Simulation summary

Formula; Symmetry; Theory; Remark; Bulk over shear modulus; Longitudinal sound speed [km/s]; Transverse sound speed [km/s]; Mean sound speed [km/s]; Debye temperature [K]; Minimum lattice thermal conductivity [W/(m K)]; experimental value
Ca₂NbN₃; C2/c, monoclinic; DFT-r2SCAN; -; 1.36; 7.44; 4.53; 5.01; 623; 1.6; -
Fe2NbV3(PO4)6; P1; r2SCAN+U; -; 2.49; 7.80; 3.99; 4.47; 575; 1.6; -
Rb2GeB4O9; P21; DFT-r2SCAN; -; 1.88; 4.56; 2.54; 2.83; 353; 0.94; -
PdF2-type cobaltous fluoride; -; r2SCAN+U; -; 2.52; 6.26; 3.19; 3.57; 482; 1.4; "CoF2 (P42/mnm): Debye temperature = 428 K (from elastic constants); CoF2 (rutile, P42/mnm): longitudinal speed of sound = 5.916 km/s (298 K, isotropic Hill average from single-crystal elastic constants, ultrasonic pulse), transverse speed of sound = 2.866 km/s (298 K, isotropic Hill average from single-crystal elastic constants, ultrasonic pulse)"
Bi₂Sb₂Te₃; R3̄m, rhombohedral; r2SCAN+rVV10; metallic, and in good metals electrons carry most of the heat; 1.71; 2.91; 1.67; 1.85; 171; 0.34; -
Ru₂FeSi; P4/mmm, tetragonal; DFT-r2SCAN; metallic, and in good metals electrons carry most of the heat; 1.86; 6.96; 3.89; 4.33; 554; 1.5; -
Sr₃Rh₂Bi₄; C2/m, monoclinic; r2SCAN+rVV10; metallic, and in good metals electrons carry most of the heat; 2.59; 2.99; 1.51; 1.69; 165; 0.36; -
TiPtCuAl; F-43m; DFT-r2SCAN; metallic, and in good metals electrons carry most of the heat; 3.88; 4.99; 2.19; 2.47; 303; 0.89; -
Ca₃Ag₄Ge₄; Immm, orthorhombic; DFT-r2SCAN; metallic, and in good metals electrons carry most of the heat; 1.79; 4.42; 2.50; 2.78; 301; 0.69; -
Ta₅Cr₄Fe; P4/mmm, tetragonal; DFT-r2SCAN; metallic, and in good metals electrons carry most of the heat; 2.33; 5.01; 2.62; 2.93; 356; 0.95; -
Y2Ti3O9; Pnma; DFT-r2SCAN; -; 1.82; 8.22; 4.63; 5.15; 675; 1.9; -
Ba8Pt3Cu; R-3m; r2SCAN+rVV10; metallic, and in good metals electrons carry most of the heat; 2.36; 2.06; 1.07; 1.20; 100; 0.18; -
Ca₂Sc₂Ge₂O; I4/mmm, tetragonal; DFT-r2SCAN; metallic, and in good metals electrons carry most of the heat; 1.34; 6.21; 3.80; 4.19; 455; 1.0; -
Sc₂Pd₉Cu; P4/mmm, tetragonal; DFT-r2SCAN; metallic, and in good metals electrons carry most of the heat; 3.11; 4.81; 2.28; 2.57; 309; 0.85; -
rubidium uranyl trinitrate (RbUO₂(NO₃)₃); R3̄c, rhombohedral; DFT-r2SCAN; -; 4.06; 2.16; 0.93; 1.05; 127; 0.37; -
Ru₆Al₅As; Immm, orthorhombic; DFT-r2SCAN; metallic, and in good metals electrons carry most of the heat; 1.88; 6.74; 3.76; 4.19; 526; 1.4; -
Ba2LaGaS5; P-1; r2SCAN+rVV10; -; 1.94; 3.95; 2.19; 2.44; 240; 0.51; -
Ni₃Zn₂B; C2/m, monoclinic; DFT-r2SCAN; metallic, and in good metals electrons carry most of the heat; 2.54; 5.75; 2.92; 3.27; 447; 1.4; -
Sc₂GeC; P6₃/mmc, hexagonal; DFT-r2SCAN; metallic, and in good metals electrons carry most of the heat; 1.40; 7.01; 4.24; 4.69; 547; 1.3; -
CuZn₅; P6̄2m, hexagonal; DFT-r2SCAN; metallic, and in good metals electrons carry most of the heat; 1.75; 4.88; 2.78; 3.09; 387; 1.0; -
MgCdO2; I-42d; DFT-r2SCAN; -; 3.62; 5.58; 2.51; 2.83; 351; 1.0; -
BaNdCuO₂(BO₃); P4bm, tetragonal; DFT-r2SCAN; -; 1.87; 5.67; 3.17; 3.53; 450; 1.2; -
AgInSnSe4; I-4; r2SCAN+rVV10; -; 2.15; 3.08; 1.65; 1.85; 181; 0.39; -
Ca₃Rh₂Ga₄; C2/m, monoclinic; DFT-r2SCAN; metallic, and in good metals electrons carry most of the heat; 2.18; 4.36; 2.33; 2.60; 281; 0.66; -